At the PBE level, marcasite-type RuAs2 in Pnnm (at 16 GPa) (remark: without LO-TO splitting) shows a highest zone-center phonon frequency of 328 cm-1.
According to SevenNet-l3i5 (machine-learned potential), tetragonal BaCaO6Sn2 in P4/mmm (remark: without LO-TO splitting) has a highest zone-center phonon frequency of 752 cm-1.
According to WC, cubic cesium lead fluoride (+2% biaxial strain in the (001) plane) (remark: without LO-TO splitting) has a highest zone-center phonon frequency of 222 cm-1.
At the EAM (force field) level, B2 CoAl in Pm-3m (-1% uniaxial strain along [111]) (remark: without LO-TO splitting) shows a highest zone-center phonon frequency of 395 cm-1.
According to PBEsol, cubic Au2S (gold(I) sulfide) in Pn-3m (at 1.5 GPa) (remark: without LO-TO splitting) has a highest zone-center phonon frequency of 419 cm-1.
According to PET-OMAD-S (machine-learned potential), trigonal GaSb2Sc in P3m1 (on the lattice of AlGaSb2) (remark: without LO-TO splitting) has a highest zone-center phonon frequency of 263 cm-1.
At the MACE-MPA-0 (machine-learned potential) level, monoclinic AsLi2S4Sc in C2/m (remark: without LO-TO splitting) shows a highest zone-center phonon frequency of 322 cm-1.
According to PET-MAD-S 1.6 (machine-learned potential), AlSbP2Br2 in P2/m (remark: without LO-TO splitting) has a highest zone-center phonon frequency of 460 cm-1.
At the EAM (force field) level, L10 FeNi in P4/mmm (remark: without LO-TO splitting) shows a highest zone-center phonon frequency of 297 cm-1.
At the PBEsol level, zinc-blende titanium nitride (remark: without LO-TO splitting) shows a highest zone-center phonon frequency of 568 cm-1.
According to PET-OMat-S (machine-learned potential), rhombohedral Fe4PbSi3 in R3 (remark: without LO-TO splitting) has a highest zone-center phonon frequency of 404 cm-1.
At the rigid-ion Morse (force field) level, orthorhombic Ge2O8SiSn in Imm2 (remark: without LO-TO splitting) shows a highest zone-center phonon frequency of 998 cm-1.
According to PW91, tetragonal BrCl2Na3 in I4/mmm (+1% biaxial strain in the (110) plane) (remark: without LO-TO splitting) has a highest zone-center phonon frequency of 183 cm-1.
At the LDA level, rhombohedral GeSi6Sn in R3m (at 2 GPa) (remark: without LO-TO splitting) shows a highest zone-center phonon frequency of 499 cm-1.
According to PBEsol, MgZnO2 in Cmmm (remark: without LO-TO splitting) has a highest zone-center phonon frequency of 590 cm-1.
At the PBEsol level, tetragonal NbP (niobium phosphide) in I41md (at 4 GPa) (remark: without LO-TO splitting) shows a highest zone-center phonon frequency of 401 cm-1. In experiments on NbP (I41md) at ambient pressure, the highest zone-centre phonon is 391 cm⁻¹ (single crystal, Raman at room temperature).
According to PBE, tetragonal perovskite lead titanate (+1.6% biaxial strain in the (001) plane, other dimensions held) (remark: doubtful: it relaxed to a cell whose proportions differ from the given one's by over 8%; without LO-TO splitting) has a highest zone-center phonon frequency of 772 cm-1. Measurements on unstrained PbTiO3 (tetragonal perovskite, P4mm) find a highest zone-centre phonon of 626.8 cm⁻¹ (ceramic, 300 K, unpolarised Raman).
At the PET-OMat-S (machine-learned potential) level, rhombohedral Cu3PS3 in R3c (remark: without LO-TO splitting) shows a highest zone-center phonon frequency of 415 cm-1.
According to PET-OMat-S (machine-learned potential), tetragonal Hf3Mn in P4/mmm (remark: without LO-TO splitting) has a highest zone-center phonon frequency of 173 cm-1.
At the PBE level, hexagonal CdClHO in P63mc (+2.4% uniaxial strain along [11-20]) (remark: without LO-TO splitting) shows a highest zone-center phonon frequency of 3644 cm-1.
At the PBEsol level, MgZnTe2 in P3m1 (remark: without LO-TO splitting) shows a highest zone-center phonon frequency of 262 cm-1.
At the vdW-DF-C09 level, rhombohedral BiAs (bismuth arsenide) in R3m (remark: without LO-TO splitting) shows a highest zone-center phonon frequency of 150 cm-1.
According to PBEsol, orthorhombic GaIn2P3 in Imm2 (remark: without LO-TO splitting) has a highest zone-center phonon frequency of 361 cm-1.
At the PET-OMat-S (machine-learned potential) level, cubic NiSi2 (nickel disilicide) in Fm-3m (remark: without LO-TO splitting) shows a highest zone-center phonon frequency of 300 cm-1.